Simulation summary

As measured, unstrained BiPd (Cmc21) has a volume of 20.90 Å³/atom (diffraction). According to SevenNet-0 (machine-learned potential), β-BiPd (+0.5% uniaxial strain along [100]) has a volume per atom of 22.0 Å³/atom.
According to PBE, ordered Si0.5Ge0.25Sn0.25 (R3m) (-3% biaxial strain in the (10-10) plane) has a D(E) averaged from about 0.2 eV below to about 0.2 eV above E_F of 0.087 states/eV per atom, a ΔE vs. the undeformed cell of 20.35 meV/atom and a half-trace of the in-plane stress tensor (compression negative) of -4.424 GPa.
At the r2SCAN+SOC level, BaCaO6Ti2 (Fm-3m) (+1.5% biaxial strain in the (111) plane) shows a calculated E_g^dir of 2.104 eV.
According to HSE06, Li2MoO6Sn (R-3) (-3% biaxial strain in the (0001) plane) has a calculated bandgap energy of 3.77 eV.